Calculated properties

DFT (PBEsol) gives Ti8CoRhAl6 (P1) a formation energy of -0.3 eV per atom.
r2SCAN meta-GGA gives MgS (F-43m) a compression modulus of 61 GPa. Measurements on MgS (Fm-3m) find a bulk modulus of 78.9 GPa (powder, high-pressure equation of state).
r²SCAN+D3(BJ) predicts that MgAgCl3(11-20) surface (R-3) (13.0 Å film) has a calculated smallest direct gap of 3.435 eV.
r2SCAN meta-GGA gives C substituting for O (site 4 of 5) in monoclinic InVO4 (C2/m) (1 in 16) (remark: doubtful: differences from other cells or methods may come from unequal k-meshes, smearings or other settings) a largest local magnetic moment (spin contribution) of 0.956 μB.
DFT (PBEsol) predicts that Ba3In2Ge2 (Immm) has a formation energy of -0.6 eV per atom.
r²SCAN+D3(BJ)-ATM gives a Cd atom occupying an In lattice site (Cd_In) in Zr4InN2 (Cmcm) (1 in 4) (remark: doubtful: it includes the strain energy of another functional's geometry) a ΔE_sub of 0.5 eV.
DFT (PBEsol) predicts that Co5Ni (Pm) (remark: doubtful: it relaxed to a cell whose proportions differ from the given one's by over 8%) has a volume per atom of 10 A^3/atom.
HSEsol gives Sc6Ru5Sn(001) surface (Immm) (13.5 Å film) a vacuum work function of 4.0 eV.
vdW-DF2 gives a sheet of LaHBr2 (P63/mmc) (3 layers) a CBM depth below vacuum of 4.0 eV.
r2SCAN meta-GGA predicts that a Zn atom occupying an In lattice site (Zn_In) in Hf6RuIn2 (P-62m) (1 in 6) has a density of electronic states g(E) within roughly 0.4 eV on either side of the Fermi level of 0.978 states/eV per atom.
r2SCAN meta-GGA predicts that a neutral Y-on-Ni antisite defect (Y_Ni) in YNiP (P6_3/mmc) (36-atom cell) has an average outward relaxation of the first-neighbor shell around the defect of 0.143 Å and a greatest distance moved by any host atom of 0.413 Å.
r2SCAN meta-GGA gives Ba2Na2SeSF2 (Imma) a volume per atom of 23 A^3/atom.
optB88-vdW gives a (10-10)-oriented slab of Mg5Cu (about 9 Å thick ({11-20} on the underlying hexagonal axes), with Ag for the outermost Mg) (remark: doubtful) a vacuum work function of 4.2 eV.
SG4 predicts that Pb5SSe2Te2(100) surface (Imm2) (8.8 Å film) has a CBM depth below vacuum of 3.7 eV.
DFT (PBEsol) predicts that the (100) surface of SrFeB (P4/nmm) (9.2 Å film) has a magnetization M of 0.2 μB per atom.
HSE06 hybrid DFT predicts that an In atom occupying a Re lattice site (In_Re) in a sheet of ZrReSe4 (1 in 6) has a vacuum work function of 5.7 eV.
HSE06 hybrid DFT predicts that Ti substituting for Sc in ScZr3Co8 (R3m) (1 in 4) has a density of electronic states g(E) within roughly 0.4 eV on either side of the Fermi level of 0.780 states/eV per atom.
HSE06 hybrid DFT predicts that Co5Pd(10-10) surface (P-3m1) (8.8 Å film) (remark: doubtful: the cells may be in different spin or electronic states, so their differences needn't come from the stated change) has a magnetization M of 1.7 μB per atom.
r2SCAN meta-GGA gives a Te atom occupying a P lattice site (Te_P) in TiPt5P (P4/mmm) (1 in 4) an a-axis length of 3.946 Å, a unit-cell edge length c of 7.079 Å, a ⟨dNN⟩ (dopant site, 8-fold coordination) of 2.616 Å and a change in average atomic volume of 3.612 %.
r2SCAN meta-GGA gives GaPb7S4Te4 (Cm) (close pair) (remark: doubtful: it includes the strain energy of another functional's geometry) a defect–defect interaction energy (negative if attractive) of -0.359 eV.
r2SCAN meta-GGA gives Rh5InAl4(101) surface (P4/mmm) (8.7 Å film) a density of electronic states g(E) within roughly 0.2 eV on either side of the Fermi level of 0.373 states/eV per atom.
SOGGA gives a neutral Se vacancy (V_Se) (site 2 of 4) in Hf3ZrS2Se6 (Cm) (36-atom cell, from the pure elements) (remark: doubtful: it includes the strain energy of another functional's geometry) an E_form of 2.8 eV.
rVV10 gives an As atom occupying a Se lattice site (As_Se) (site 1 of 5) in Ge8SSe7 (Cm) (1 in 14) a ΔE_sub of 1.3 eV.
rVV10 gives a neutral native Cl interstitial (Cl_i) in PbCl2 (Fm-3m) (24-atom cell) (remark: doubtful: the cell, or its vacuum, may be too small for this result) a calculated widest DOS gap near the Fermi level EF of 3.024 eV and a calculated energy separation between the highest filled and lowest empty states of 0.147 eV. As measured, PbCl2 (Pnma) has a band gap of 4.86 eV (probably a direct gap, at an unstated temperature, from optical spectra, on microcrystals embedded in NaCl).